We ran rVV10 on a sheet of VCdI4 in C2/m (1 layer) and found that its ionization energy is 4.95 eV.
When neutral Pd on the Ga site (Pd_Ga) in Ga2Pd9Ta in P4/mmm (48-atom simulation cell) is calculated with r2SCAN+SOC, the density of states within about 0.4 eV of the Fermi level is 0.538 states/eV per atom.
When CuRh3Sc4(110) surface in P4/mmm (d_slab = 11.2 Å) is calculated with HSE, the work function is 3.88 eV.
When O substituting for F in CaNiF6 in R-3 (1 in 24) is calculated with r²SCAN, the substitution energy is 3.04 eV.
When the (11-20) surface of YTaN2 in P63/mmc (7.9 Å film) is calculated with r²SCAN, the work function is 3.25 eV.
We ran SOGGA on the (100) surface of PdAgF4 in C2/m (7.1 Å film) (remark: doubtful: it includes the strain energy of another functional's geometry) and found that its surface energy is 0.15 J/m².
We ran PET-OMat-S (machine-learned potential) on a neutral vacant Nb site (Va_Nb) in Ga2V2Nb in C2/m (30-atom simulation cell, with respect to the elemental phases) and found that its formation energy is 2.09 eV.
We ran r2SCAN+D3(BJ)-ATM on a Ge-on-Ga substitution (Ge_Ga) in Ga2Cu3Y in P6_3/mmc (1 of 12 replaced) and found that its substitution energy is -0.13 eV.
We ran GGA-PBEsol on Ni5Pd3B4 in Cm and found that its volume is 10.3 Å³ per atom.
Experimentally, Al2Ge2O7 (C2/c) has a volume of 11.39 Å³/atom (diffraction). We ran r²SCAN on Al2Ge2O7 in C2/c and found that its volume is 11.5 Å³ per atom.
When an Ag-on-Rh substitution (Ag_Rh) in PtRh3Ca2 in R-3m (1 of 12 replaced) is calculated with PBEsol+DMFT, the largest lasting moment of a d shell in the paramagnet is 0.104 μB and the largest instantaneous moment of a d shell is 1.170 μB.
When a Si-on-Ge substitution (Si_Ge) in La4Ge2As in I-42d (1 of 8 replaced) is calculated with r²SCAN, the density of states within about 0.4 eV of the Fermi level is 0.709 states/eV per atom.
When ordered Cd0.25Hg0.25Zn0.5Te(010) surface in Cm (d_slab = 11.1 Å) is calculated with PBEsol+D3(BJ), the electron affinity is 3.78 eV.
When a neutral vacant Ta site (Va_Ta) in TaTi2ZrGe2 in P4mm (24-atom simulation cell) is calculated with vdW-DF-C09, the density of states within about 0.4 eV of the Fermi level is 0.806 states/eV per atom.
We ran GGA-PBEsol on TiTcCoSn in F-43m and found that its density of states within about 0.2 eV of the Fermi level is 0.224 states/eV per atom and its mean Fermi velocity is 1.966 10⁵ m/s.
When Ni3Rh in I4/mmm is calculated with optB86b-vdW, the density of states within about 0.2 eV of the Fermi level is 1.494 states/eV per atom, the mean Fermi velocity is 2.301 10⁵ m/s, the spin polarisation near the Fermi level is -30.45 % and the largest spin moment on one atom is 0.672 μB.
When a sheet of Bi2SrO4 in R-3m (1 monolayer) is calculated with rVV10, the ionization energy is 4.74 eV.
We ran r²SCAN on a Ti-on-Al substitution (Ti_Al) in ordered In0.5Al0.5O in R-3m (1 of 7 replaced) (remark: doubtful) and found that its substitution energy is 0.17 eV.
We ran GGA-PBEsol on Cu substituting for Mg in Mg3RhPd2Ga3 in P-62m (1 in 9) and found that its density of states within about 0.4 eV of the Fermi level is 0.422 states/eV per atom.
When CoMnBaP2 in I-4m2 is calculated with HSE, the density of states within about 0.4 eV of the Fermi level is 0.335 states/eV per atom.
When Ta substituting for Sc in 2H-ScCuO2 in P63/mmc (1 in 8) is calculated with r²SCAN, the lattice constant a is 3.240 Å, the lattice constant c is 11.29 Å, the mean distance from the doped site to its 6 nearest neighbours is 2.100 Å and the change in volume per atom is -0.001 %.
We ran BLYP on InSiO3 in P-31m and found that its volume is 14.5 Å³ per atom.
When ordered Mg0.2Zn0.8S0.8Te0.2 in R3m is calculated with r2SCAN+rVV10+SOC, the electron effective mass is 0.18 electron masses.
We ran HSE12s on Al5Ru6P(001) surface in Immm (d_slab = 6.3 Å) and found that its work function is 4.71 eV.
We ran GGA-PBEsol on Ga5NiPdSr(010) surface in Imm2 (d_slab = 10.7 Å) and found that its density of states within about 0.2 eV of the Fermi level is 0.502 states/eV per atom.
When NiZnLaGe2(100) surface in I-4m2 (d_slab = 4.1 Å) is calculated with r2SCAN+rVV10, the work function is 3.92 eV.
When BiBa2I in R-3m is calculated with SevenNet-l3i5 (machine-learned potential) (remark: doubtful: it relaxed to a cell whose proportions differ from the given one's by over 8%), the formation energy is -1.37 eV per atom.
We ran GGA-PBEsol on ZnCu2SiS3Te(010) surface in Cm (d_slab = 3.8 Å) and found that its ionization energy is 5.49 eV.
When PtLaGe3(110) surface in P2/m (d_slab = 12.0 Å) is calculated with r²SCAN (remark: doubtful: the cells may differ in a second way, such as a distortion that only some of them made, so their differences needn't come from the stated change), the surface energy is 0.90 J/m².
We ran HSE on a neutral Ba self-interstitial (Ba_i) in VBa3O5 in I4/mcm (36-atom simulation cell, with respect to the elemental phases) and found that its formation energy is 4.18 eV.
We ran HSE on neutral Ga on the Zn site (Ga_Zn) (14-fold site) in SnGaZn2Pd4 in P4/mmm (32-atom simulation cell) (remark: doubtful: the average over energy may be far from the value at the Fermi level itself, and can even change the other way) and found that its density of states within about 0.4 eV of the Fermi level is 0.287 states/eV per atom.
We ran LDA on an Al-on-Ge substitution (Al_Ge) in SnZr5Ge2 in Fmmm (1 of 8 replaced) (remark: doubtful: it includes the strain energy of another functional's geometry) and found that its substitution energy is 1.18 eV.